Computed values

MACE-MPA-0 (machine-learned potential) gives Al substituting for Si in Zn2SnSiO6 (P21/c) (1 in 4) a substitution energy E_sub of -0.20 eV. PBE predicts that the (11-20) surface plane of rhombohedral PbCdSeTe (R3m) (8.5 Å film) (remark: doubtful: it includes the strain energy of another functional's geometry) has a surface formation energy of 0.14 J m-2. PBE+D3(BJ) predicts that HfTe2 (P-3m1) has a unit-cell parameter a of 3.882 Å, a cell parameter along the c axis of 6.560 Å, a crystallographic density Dx of 8.410 g/cm^3, an average nearest-neighbor distance ⟨dNN⟩ of 2.870 Å and an average distance d_avg from Te to the 3 nearest atoms of 2.870 Å. Experiment gives it a = 3.951, c = 6.659 Å (CdI2 type). r2SCAN+D3(BJ) predicts that a two-dimensional (2D) nanosheet of hexagonal ordered GaSe0.5S0.5 (P63mc) (2 layers) has an average nearest-neighbor distance ⟨dNN⟩ of 2.393 Å, a thickness excluding van der Waals radii of 12.60 Å and a mean interlayer distance of 7.935 Å. r2SCAN gives triclinic ordered SnS1.5Se0.5 (P1) an ε∞ (isotropic average) of 5.310 and a n∞ (orientational average) of 2.304. AM05 gives a neutral Ge-on-Si antisite in Ge2SiC (P-4m2) (32-atom cell) a density of states within about 0.4 eV of the Fermi energy of 0.086 states/eV per atom. PBE gives the (11-20) surface plane of rhombohedral ordered Hg0.5Mg0.5Se0.5Te0.5 (R3m) (6.7 Å film) a surface formation energy of 0.24 J m-2. PBEsol gives trigonal Ga4Al2N3P3 (P3m1) a unit-cell parameter a of 3.500 Å and a cell parameter along the c axis of 17.35 Å. PBE predicts that tetragonal AuZr2 (I4/mmm) has a density of states within about 0.2 eV of the Fermi energy of 0.524 states/eV per atom and a mean carrier speed at the Fermi energy of 4.476 10⁵ m/s. PBEsol predicts that a niobium atom occupying a tantalum lattice site in hexagonal TaMoC2 (P-6m2) (25% Nb) has a density of states within about 0.4 eV of the Fermi energy of 0.491 states/eV per atom. LDA predicts that the (100) surface plane of orthorhombic ordered Zr0.5Ti0.5Si (Pmn21) (5.6 Å film) has an E_vac − EF of 4.12 eV. LDA predicts that a tungsten atom occupying a niobium lattice site in trigonal LiNbO3 (1 in 8) (remark: doubtful) has a total magnetic moment per cell of 0.332 μB and a highest spin magnetic moment among all atomic sites of 0.123 μB. PBE predicts that Mn3Ti2NbP6 (P-31m) has a formation energy per atom of -0.81 eV atom⁻¹. rSCAN predicts that a neutral Mo-on-W antisite in WMoS4 (P-3m1) (48-atom cell) has a theoretical widest band gap in the vicinity of the Fermi level of 0.896 eV and a theoretical energy of the lowest unoccupied state relative to the highest occupied state of 0.896 eV. As measured, undoped WMoS4 (alloy, P63/mmc) has a band gap of 1.4 eV (photoluminescence at ambient conditions). LDA predicts that the (001) surface plane of MnP-type NiSi (Pnma) (10.9 Å film) has an average nearest-neighbor distance ⟨dNN⟩ of 2.243 Å, a distance between the top and bottom atomic planes of the slab of 9.501 Å and a smallest interatomic separation of 2.214 Å. PBEsol gives monoclinic Pt4RuIrNi2Si8 (Cm) a crystallographic density Dx of 10.60 g/cm^3, an average nearest-neighbor distance ⟨dNN⟩ of 2.366 Å, a unit-cell parameter a of 10.77 Å, a unit cell dimension b of 6.942 Å, a cell parameter along the c axis of 7.978 Å and a cell angle beta (conventional cell) of 131.9 degrees. LDA gives a neutral O interstitial in wurtzite AlN (P63mc) (48-atom cell) a theoretical widest band gap in the vicinity of the Fermi level of 4.019 eV and a theoretical energy of the lowest unoccupied state relative to the highest occupied state of 4.019 eV. Experimentally, undoped AlN (wurtzite, P63mc) has a band gap of 6.2 eV (298 K). LDA gives Zn2SiGeP4 (I-4) an aggregate compressional wave velocity VP of 6.559 km s⁻¹, a transverse elastic wave velocity in the polycrystal of 3.813 km s⁻¹ and an elastic-constant Debye temperature TD of 474.2 K. PBEsol gives chalcopyrite In0.5Ga0.5Sb (remark: doubtful) a C44 of 25.37 GPa, a Voigt-Reuss-Hill Poisson ratio ν_VRH of 0.306, a Vickers hardness HV from an empirical formula of 3.164 GPa, an aggregate compressional wave velocity VP of 3.645 km s⁻¹, a transverse elastic wave velocity in the polycrystal of 1.926 km s⁻¹ and an elastic-constant Debye temperature TD of 203.1 K. r2SCAN predicts that a bismuth atom occupying a selenium lattice site in trigonal ordered GaTe0.75Se0.25 (P3m1) (1 in 4) (remark: doubtful: it includes the strain energy of another functional's geometry) has a substitution energy E_sub of 1.71 eV. PBE gives the (110) surface plane of B2 CoAl (6.0 Å film) a surface formation energy of 2.18 J m-2. PBEsol gives the (100) surface plane of monoclinic Te8Se (C2) (3.7 Å film) a conduction band minimum below the vacuum level of 3.99 eV. LDA predicts that the (110) surface plane of orthorhombic tridymite (SiO2) (C2221) (4.4 Å film) has a conduction band minimum below the vacuum level of 3.17 eV. In experiments on SiO2 (phase not stated), the electron affinity is 0.9 eV. r2SCAN predicts that the (100) surface of Si5CGe4 (Imm2) (3.7 Å film) has a conduction band minimum below the vacuum level of 4.41 eV.